Calculations on InAl3P2Sb2 in Amm2 with r2SCAN yield a heat of formation of -0.4 eV/atom.
With r2SCAN, we obtain for ordered Cs₀.₅Rb₀.₅BiS₂ in C2 a heat of formation of -0.9 eV/atom.
With rVV10, we obtain for Ge3S5Se in Cm (remark: without LO-TO splitting) a maximum zone-center phonon frequency (no LO-TO splitting) of 350 cm-1.
Calculations on Cu₂S₃Sn in Cc (pressure: 6 GPa) with r2SCAN yield a lowest Γ-point phonon frequency excluding acoustic modes (imaginary reported as negative) of 49.88 cm-1.
With OFR2, we obtain for CoGaGe in F-43m a volume per atom of 14 Å³ per atom.
With MACE-MPA-0 (machine-learned potential), we obtain for cinnabar HgTe a volume per atom of 33 Å³ per atom. Experiment gives HgTe (F-43m) a volume of 33.70 Å³/atom (diffraction).
Calculations on defect chalcopyrite CdIn₂Te₄ (pressure: 4 GPa) with PBEsol yield a lowest Γ-point phonon frequency excluding acoustic modes (imaginary reported as negative) of 40.88 cm-1, an isotropic average of the lattice thermal conductivity tensor at room temperature of 2.147 W m-1 K-1, a lattice contribution to the thermal conductivity normal to the c axis at room temperature of 2.291 W m-1 K-1, a c-axis phonon thermal conductivity κph at room temperature of 1.858 W m-1 K-1 and an isotropic average of the lattice thermal conductivity tensor at room temperature in the absence of isotopic disorder of 2.168 W m-1 K-1. In the lab, CdIn2Te4 (I-4) at ambient pressure shows a thermal conductivity of 1.2 W/(m K) (300 K).
Calculations on ordered SiSbTe₀.₅Se₂.₅ in P1 (pressure: 1 GPa) with r2SCAN+D3(BJ) yield a lowest Γ-point phonon frequency excluding acoustic modes (imaginary reported as negative) of 41.57 cm-1.